CaTiO3 in Pm-3m, on the lattice of CaZrO3
functional: DFT-HSE06
calculated smallest direct gap: 3.393 eV
experiment: unstrained CaTiO3 (orthorhombic perovskite, Pnma): smallest direct gap 3.5 eV (Gamma-Gamma, approximate)

GeSi5 in C2/m
functional: revPBE
calculated band gap: 0.61 eV

MoTaO<sub>4</sub> in Pm
functional: rev-vdW-DF2
density: 7.891 g/cm³
mean distance to the nearest neighbour: 2.053 Å
lattice constant a: 5.033 Å
lattice constant b: 2.900 Å
lattice constant c: 5.192 Å
β of the conventional cell: 108.8 °

BiPtY in F-43m, -4.5% equibiaxial strain in (111)
functional: DFT-PBEsol
energy relative to the unstrained cell: 59.01 meV/atom
mean in-plane stress, positive in tension: -8.945 GPa

Al<sub>3</sub>Mg in Cmmm, +1.5% equibiaxial strain in (001)
functional: MACE-MPA-0 (machine-learned potential)
lowest optical phonon at the zone centre (negative if imaginary): 81.89 cm⁻¹

WVS2Se2 in #164, fixed WMoS2Se2 cell
functional: DFT (LDA)
density of states within about 0.4 eV of the Fermi level: 0.331 states/eV per atom
spin polarisation near the Fermi level: -6.66 %
largest spin moment on one atom: 0.676 μB

Mn5Si3-type Nb<sub>5</sub>Si<sub>3</sub>
functional: optB88-vdW
density of states within about 0.4 eV of the Fermi level: 0.710 states/eV per atom

AgAuRe2O8 in I-4
functional: DFT (LDA)
remark: doubtful: it includes the strain energy of another functional's geometry
energy of formation: -1.27 eV per atom

AlGaInSb<sub>3</sub> in P3m1
functional: DFT-PBEsol
remark: doubtful: the k-mesh, or the interpolation on it, may be too coarse
shear modulus (Hill average): 22.91 GPa
Young's modulus (Hill average): 59.40 GPa
elastic constant C11: 80.01 GPa
elastic constant C12: 38.00 GPa
Poisson's ratio (Hill average): 0.296
Vickers hardness (empirical estimate): 3.460 GPa

WP in Fm-3m, under an applied pressure of 2.5 GPa
functional: optB86b-vdW
density of states within about 0.2 eV of the Fermi level: 1.095 states/eV per atom
enthalpy relative to the WC type structure: 822.4 meV/atom

fcc LaH<sub>3</sub>, [110] axis strained by +1%, remaining dimensions unchanged
functional: revPBE
energy relative to the unstrained cell: 0.535 meV/atom
uniaxial stress, positive in tension: 1.533 GPa

V<sub>5</sub>Cs<sub>2</sub>O<sub>13</sub> in I4mm
functional: PBE+U
energy of formation: -2.42 eV per atom

α-quartz GeO<sub>2</sub> in P3<sub>2</sub>21
functional: PET-OMat-S (machine-learned potential)
volume: 14.4 Å³ per atom
experiment: volume 13.54 Å³/atom (298 K, diffraction)

LuLa<sub>5</sub>O<sub>9</sub> in Cm
functional: DFT-r2SCAN
mean electron mass: 1.56 electron masses

ordered K<sub>0.8</sub>Na<sub>0.2</sub>Cl in C2/m, -1% equibiaxial strain in (001)
functional: DFT-PBE
hole mass (harmonic mean over directions): 1.731 m_e
energy relative to the unstrained cell: 1.196 meV/atom
mean in-plane stress, positive in tension: -0.359 GPa

SnIn<sub>3</sub>Cu<sub>2</sub>Ni<sub>2</sub> in Pmm2
functional: DFT-PBEsol
calculated band gap: 0.00 eV